Task: estimate the r²SCAN+D3(BJ) result for B3P2As in I-4m2 (+1% uniaxial strain along [100]).
Answer: volume 12.3 Å³/atom

Q: What does DFT (PBE) give for rhombohedral ZrSiC2 in R3m?
A: The volume is 13.4 Å³/atom.

Q: What does MACE-MPA-0 (machine-learned potential) give for monoclinic GaAlSb2 in Cm?
A: The volume is 24.0 Å³/atom.

Q: What does SevenNet-l3i5 (machine-learned potential) give for trigonal MgCo6Si4Ge2 in P3m1 (-1% (0001) biaxial strain)?
A: The volume is 12.2 Å³/atom.

Q: What does SevenNet-l3i5 (machine-learned potential) give for LiScFe2O4 in P4/mmm?
A: The volume is 11.4 Å³/atom.

Task: estimate the MACE-MPA-0 (machine-learned potential) result for cubic Mn3ZnN in Pm-3m (remark: not the ground state).
Answer: volume 11.1 Å³/atom
Experimentally, Mn3ZnN (Pm-3m) has a volume of 11.88 Å³/atom (diffraction).

Task: estimate the LAK result for cubic CuCd in Pm-3m (+1.5% (001) biaxial strain).
Answer: volume 17.2 Å³/atom

Q: What does DFT-LDA give for 4H-SiC in P63mc (-1.5% biaxial strain in the (0001) plane)?
A: The volume is 9.9 Å³/atom.
When unstrained SiC (R3m) is measured, the volume is 10.36 Å³/atom (diffraction).

Task: estimate the PBE+D3 result for orthorhombic CsRbIn2BrCl5 in Imm2.
Answer: volume 34.0 Å³/atom

Q: What does r2SCAN meta-GGA give for rhombohedral MgZnO2 in R-3m?
A: The volume is 9.5 Å³/atom.

Task: estimate the SevenNet-l3i5 (machine-learned potential) result for cubic Rb3CsCl3I in Pm-3m (+1% [110] uniaxial strain).
Answer: volume 43.7 Å³/atom

Q: What does PET-MAD-S 1.6 (machine-learned potential) give for rhombohedral AuInSSe in R3m (at a pressure of 2 GPa)?
A: The volume is 20.6 Å³/atom.

Q: What does rSCAN give for tetragonal Hf3Si5C8 in P-4?
A: The volume is 12.2 Å³/atom.

Q: What does DFT (PBEsol) give for monoclinic TiMoH in Cm?
A: The volume is 11.1 Å³/atom.

Q: What does DFT (PBE) give for ZrTi3Si3Ge in Pm?
A: The volume is 16.1 Å³/atom.

Q: What does DFT (PBEsol) give for α-LiFeO2-type lithium indium oxide (at a pressure of 10 GPa)?
A: The volume is 10.0 Å³/atom.

Task: estimate the SevenNet-0 (machine-learned potential) result for monoclinic SnSi4Ge5 in Cm (-1% [001] uniaxial strain).
Answer: volume 23.0 Å³/atom

Task: estimate the MACE-MPA-0 (machine-learned potential) result for cubic Nb3MoN4 in Pm-3m.
Answer: volume 11.0 Å³/atom

Q: What does r2SCAN meta-GGA give for spinel CoNi2S4 in Fd-3m (at a pressure of 4 GPa)?
A: The volume is 14.1 Å³/atom.

Task: estimate the rigid-ion Morse (force field) result for tetragonal SrCaTi2O6 in I-42m (-3% (001) biaxial strain).
Answer: volume 11.4 Å³/atom

Task: estimate the DFT (PBEsol) result for orthorhombic MnFePtNi9 in Amm2 (-1.2% (001) biaxial strain).
Answer: volume 10.9 Å³/atom

Q: What does DFT (PBEsol) give for monoclinic InAl2N3 in Cc (-2.25% (001) biaxial strain)?
A: The volume is 11.6 Å³/atom.

Task: estimate the DFT (PBEsol) result for rhombohedral bismuth ferrite (+0.75% (0001) biaxial strain).
Answer: volume 12.2 Å³/atom
In the lab, unstrained BiFeO3 (R3c) shows a volume of 12.47 Å³/atom (295 K, diffraction).

Q: What does DFT (PBE) give for orthorhombic dicobalt germanide (Co2Ge) in Pnma?
A: The volume is 11.6 Å³/atom.

Q: What does SevenNet-0 (machine-learned potential) give for SrCaCd2O4 in P4/mmm?
A: The volume is 15.5 Å³/atom.

Task: estimate the WC result for cubic lanthanum (La) in Fm-3m (at a pressure of 8 GPa).
Answer: volume 28.6 Å³/atom
When La (P63/mmc) at ambient pressure is measured, the volume is 37.42 Å³/atom (diffraction).

Q: What does DFT-LDA give for rock-salt ScN in Fm-3m?
A: The volume is 10.9 Å³/atom.
Experimentally, ScN (Fm-3m) has a volume of 11.46 Å³/atom (diffraction).

Task: estimate the DFT (PBEsol) result for Pd2Ni5 in C2/m (spins ferromagnetic).
Answer: volume 11.7 Å³/atom

Task: estimate the r2SCAN meta-GGA result for trigonal La2LuAl3O9 in P-3m1.
Answer: volume 10.5 Å³/atom

Q: What does MACE-MPA-0 (machine-learned potential) give for ZrTaC2 in Pmm2 (+1% biaxial strain in the (010) plane)?
A: The volume is 12.7 Å³/atom.

Task: estimate the DFT-LDA result for rhombohedral Cd2SeTe in R-3m.
Answer: volume 24.0 Å³/atom

Q: What does r2SCAN meta-GGA give for orthorhombic Ti2PtPdSi2 in Pmn2_1?
A: The volume is 14.7 Å³/atom.